Simulation summary

FeIr2 (P-3m1), up-up-down magnetic order by DFT (r2SCAN) (remark: doubtful: the run may have ended in a false, metastable or unconverged electronic or spin state) → maximum local spin moment 0.010 μ_B, total energy with respect to the ferromagnetically initialised state 1231 meV per Fe atom
O5RuW (Amm2) by PET-OMat-S (machine-learned potential) → frequency of the lowest Γ-point optical mode (negative values denote imaginary frequencies) 98.69 cm-1
Ba2Lu2O5 (C2/m) by hybrid DFT (HSE06) → computed bandgap 4.7 eV
AgSSeY (P2_1), 2 GPa by DFT (r2SCAN) → reciprocal of the direction-averaged inverse hole effective mass 0.540 m0
SnS2 (R-3m), +1.5% biaxial strain in the (10-10) plane, other dimensions held by r2SCAN+D3(BJ) → computed bandgap 1.6 eV; vs experimental value: SnS2 (P-3m1): band gap = 2.2 eV (n-type)
CdAl2O4 (cadmium aluminate) (R3m) by DFT (r2SCAN) → reciprocal of the direction-averaged inverse hole effective mass 4.615 m0
C6F8O4 (P-1), 3 GPa by HSE06+D3 → a 4.273 Å, b-axis length 4.906 Å, c-axis length 9.382 Å, density ρ 2.530 g/cm³, average nearest-neighbour interatomic distance 1.299 Å
CaO10V4 (Pmm2), ferromagnetic (100) planes stacked antiferromagnetically by vdW-DF2 → near-Fermi-level density of states (DOS, window half-width ≈ 0.4 eV) 0.228 states/eV per atom, spin polarisation of the electronic states near the Fermi level 25.41 %, maximum local spin moment 0.695 μ_B
KHF2 (potassium hydrogen fluoride) (R-3m) by N12 → computed min. direct gap 7.494 eV
W2RuCu (P4/mmm) by DFT (r2SCAN) → V/N 14 Å^3/atom
CO6Si2 (C222) by DFT (PBEsol) → V/N 12 Å^3/atom
CuDyGe2Ni (I-4m2) by DFT (PBEsol) → V/N 16 Å^3/atom
Bi2CdSn (Pmmn) by DFT (r2SCAN) → near-Fermi-level density of states (DOS, window half-width ≈ 0.2 eV) 0.454 states/eV per atom
CdCs4Ge2Zn (C2/m), biaxially strained by -3% in the (001) plane by PET-OMAD-S (machine-learned potential) → total energy per atom referenced to zero strain 6.037 meV/atom, average in-plane stress (σxx + σyy)/2 (tensile > 0) -0.833 GPa
Co (cobalt) (Fm-3m), AFM ↑↑↓↓ by DFT (PBEsol) → magnetic moment per atom 0.0 μ_B/atom; vs experimental value: Co (fcc, Fm-3m): saturation moment per atom = 1.7 μB (approximate value)
SiGe2 (P6222) by DFT (r2SCAN) → V/N 18 Å^3/atom
PtNi5 (P-62m) by SevenNet-0 (machine-learned potential) → modulus of rigidity (Hill average) 65.17 GPa, modulus of elasticity (Hill average) 178.0 GPa, C11 303.9 GPa, C12 189.1 GPa, C13 159.5 GPa, C33 368.9 GPa
NiPt2 (Immm), non-spin-polarized by r2SCAN-L → near-Fermi-level density of states (DOS, window half-width ≈ 0.4 eV) 1.774 states/eV per atom
hexagonal chromium disilicide by DFT (r2SCAN) (remark: without LO-TO splitting) → highest-frequency Γ mode without LO–TO splitting 491 cm-1; vs experimental value: highest zone-centre phonon = 456 cm⁻¹ (the highest Raman-active mode, at 295 K, by Raman spectroscopy, on a single crystal)
PdS (palladium(II) sulfide) (P6_3/mmc), biaxially strained by +1% in the (0001) plane by DFT (LDA) → V/N 16 Å^3/atom; vs experimental value: unstrained PdS (P42/m): volume = 17.07 Å³/atom (diffraction)
Fe4Hf3Sn (R-3m) by DFT (r2SCAN) → reciprocal of the direction-averaged inverse hole effective mass 0.377 m0
Al10MgO16 (R3m), +0.8% axial strain in the [1-100] direction by DFT (r2SCAN) → total energy per atom referenced to zero strain 0.551 meV/atom, axial stress under uniaxial loading (tensile positive) 2.662 GPa
AsB7N3P3 (Imm2), +2.4% axial strain in the [001] direction by DFT (r2SCAN) → a 2.962 Å, b-axis length 2.969 Å, c-axis length 30.07 Å, density ρ 3.586 g/cm³, average nearest-neighbour interatomic distance 1.800 Å, minimum first-shell coordination distance d_min of B 1.705 Å
CuPd9Sn2 (P4/mmm), -1% axial strain in the [110] direction by DFT (r2SCAN) → computed bandgap 0.0 eV